{"formula": "CsCuI3", "sg": "P63/mmc, No. 194", "xc": "WC", "mean density of states in a window of roughly ±0.2 eV centred on EF [states/eV per atom]": 0.712}
{"formula": "ReS4Tl", "sg": "I41/amd, No. 141", "case": "external pressure of 1 GPa", "xc": "HSE06@PBE", "calculated lowest direct bandgap [eV]": 1.714}
{"formula": "InGa2P3", "sg": "P3m1", "case": "-3% uniaxial strain along [0001]", "xc": "PET-OMat-S (machine-learned potential)", "E_strained − E_unstrained [meV per atom]": 8.217, "uniaxial stress (+ tensile, − compressive) [GPa]": -3.833}
{"formula": "Ga4P3As", "sg": "Cm", "case": "+1.5% uniaxial strain along [010]", "xc": "SCAN", "me* [m_e]": 0.11}
{"formula": "WO2", "sg": "P42/mnm", "case": "on the lattice of SnO2", "xc": "DFT-r2SCAN", "mean density of states in a window of roughly ±0.2 eV centred on EF [states/eV per atom]": 0.816}
{"formula": "CsCl-type thallous iodide", "sg": "Pm-3m, No. 221", "xc": "DFT-PBE", "calculated bandgap [eV]": 1.4, "experiment": "TlI (Cmcm): band gap 2.79 eV"}
{"formula": "O4Sn3Zn", "sg": "P4/mmm, No. 123", "xc": "MACE-MPA-0 (machine-learned potential)", "volume [Å³ per atom]": 18}
{"formula": "HfO6Pb2Ti", "sg": "P4mm, No. 99", "case": "(110) biaxial strain, ε = +0.8%", "xc": "DFT-PBEsol", "remark": "doubtful", "me* [m_e]": 0.95}
{"formula": "Ge3Si13", "sg": "Cm, No. 8", "case": "uniaxial strain ∥ [100]: +1%", "xc": "PBE0@PBE", "calculated lowest direct bandgap [eV]": 1.773}
{"formula": "CuAu-ordered AsGa2P", "xc": "GFN1-xTB (tight binding)", "volume [Å³ per atom]": 23}
{"formula": "indium(III) arsenide", "sg": "P63/mmc, No. 194", "case": "external pressure of 4 GPa", "xc": "DFT-PBE", "N(EF) [states/eV per atom]": 0.370, "mean Fermi velocity ⟨vF⟩ [10⁵ m/s]": 7.980}
{"formula": "Ge3Si5", "sg": "Cm", "case": "+1.5% uniaxial strain along [100]", "xc": "DFT-r2SCAN", "hole effective mass mh* harmonically averaged over directions [m_e]": 0.159, "E_strained − E_unstrained [meV per atom]": 2.547, "uniaxial stress (+ tensile, − compressive) [GPa]": 2.574}
{"formula": "AlN8ScY6", "sg": "P2/m, No. 10", "case": "uniaxial strain ∥ [100]: +1%", "xc": "DFT-PBEsol", "remark": "doubtful: the gap is so narrow that the bands may be crossed or inverted", "calculated lowest direct bandgap [eV]": 0.116}
{"formula": "nickel(IV) oxide", "case": "free-standing 2D crystal", "xc": "SCAN", "frequency of the lowest Γ-point optical mode (negative values denote imaginary frequencies) [cm-1]": 543.1}
{"formula": "sodium hexachloroniobate(V)", "case": "free-standing 2D crystal", "xc": "DFT-r2SCAN", "electron affinity [eV]": 5.4}
{"formula": "ZrP2", "sg": "Pnma", "case": "+3% uniaxial strain along [010]", "xc": "DFT-PBE", "longest Zr bond length in the first coordination shell [Å]": 2.810, "mean ε_trans [%]": -0.644}
{"formula": "Nb3Sb", "sg": "Pm-3n", "case": "+2% biaxial strain in the (111) plane", "xc": "DFT-r2SCAN", "unit-cell parameter a [Å]": 5.319, "crystal density [g cm⁻³]": 8.845, "mean NN distance [Å]": 2.734, "distance from niobium to the closest atom in its first coordination shell [Å]": 2.660, "longest Nb bond length in the first coordination shell [Å]": 3.335, "out-of-plane strain ε⊥ for the (111) orientation [%]": -1.854, "experiment": "unstrained Nb3Sb (Pm-3n): a = 5.26 Å (powder); unstrained Nb3Sb (β-W, Pm-3n): density 8.83 g/cm³"}
{"formula": "Al2CoPt", "sg": "P4/mmm, No. 123", "xc": "DFT-PBEsol", "mean density of states in a window of roughly ±0.2 eV centred on EF [states/eV per atom]": 0.360, "mean Fermi velocity ⟨vF⟩ [10⁵ m/s]": 6.201, "spin polarization P close to the Fermi level [%]": 16.09, "largest atomic spin magnetic moment [Bohr magnetons]": 0.760}
{"formula": "CoFe2Pt", "sg": "Amm2, No. 38", "case": "uniaxial strain ∥ [001]: +1.5%", "xc": "DFT-PBE", "calculated bandgap [eV]": 0.0}
{"formula": "B2N3Sb", "sg": "P3m1, No. 156", "xc": "rSCAN", "calculated bandgap [eV]": 0.0}
{"formula": "Si4TiV", "sg": "Amm2, No. 38", "xc": "DFT-PBE", "mean density of states in a window of roughly ±0.2 eV centred on EF [states/eV per atom]": 0.502}
{"formula": "Ta5C2N3", "sg": "R-3m", "xc": "PET-OMat-S (machine-learned potential)", "frequency of the lowest Γ-point optical mode (negative values denote imaginary frequencies) [cm-1]": 52.48}
{"formula": "Br4CdPb", "case": "free-standing 2D crystal", "xc": "WC", "valence band maximum below the vacuum level [eV]": 6.7}
{"formula": "B7N8Sc", "sg": "Imm2, No. 44", "xc": "PBE+D3(BJ)", "crystal density [g cm⁻³]": 2.542, "mean NN distance [Å]": 1.497, "unit-cell parameter a [Å]": 2.605, "unit cell dimension b [Å]": 24.95, "unit-cell parameter c [Å]": 4.678, "avg. NN distance at the Sc site (3 neighbors) [Å]": 1.744}
{"formula": "Si2CGe", "sg": "Pmn21", "case": "-0.75% biaxial strain in the (001) plane", "xc": "GFN1-xTB (tight binding)", "volume [Å³ per atom]": 16}
{"formula": "titania(B)", "sg": "C2/m, No. 12", "xc": "DFT (LDA)", "formation enthalpy [eV atom⁻¹]": -3.5, "experiment": "TiO2 (phase not stated): formation enthalpy -944.7 kJ/mol (298 K)"}
{"formula": "CN2VW2", "sg": "Cm, No. 8", "case": "(010) biaxial strain, ε = -1.5%", "xc": "DFT-PBEsol", "unit-cell parameter a [Å]": 7.283, "unit cell dimension b [Å]": 2.865, "unit-cell parameter c [Å]": 5.538, "crystal density [g cm⁻³]": 13.49, "mean NN distance [Å]": 2.095, "distance from carbon to the closest atom in its first coordination shell [Å]": 2.101}
{"formula": "YPbPI2", "sg": "P-6m2", "case": "at 6 GPa", "xc": "PBE+D3(BJ)", "volume change [%]": -18.53}
{"formula": "cobalt monoaluminide", "sg": "P63/mmc, No. 194", "xc": "DFT-PBE", "volume [Å³ per atom]": 12}
{"formula": "Ti2NF2Cl", "sg": "Pmmm", "case": "-2% uniaxial strain along [010]", "xc": "DFT-PBEsol", "longest F bond length in the first coordination shell [Å]": 1.928, "mean ε_trans [%]": 0.217}
{"formula": "Au2Ba", "sg": "P6/mmm, No. 191", "xc": "PET-MAD-S 1.6 (machine-learned potential)", "volume [Å³ per atom]": 28, "experiment": "volume 27.44 Å³/atom (diffraction)"}
{"formula": "Ba2SrTi3O9", "sg": "Pm", "case": "+2.4% biaxial strain in the (001) plane", "xc": "MACE-MPA-0+D3(BJ) (machine-learned potential)", "volume [Å³ per atom]": 13}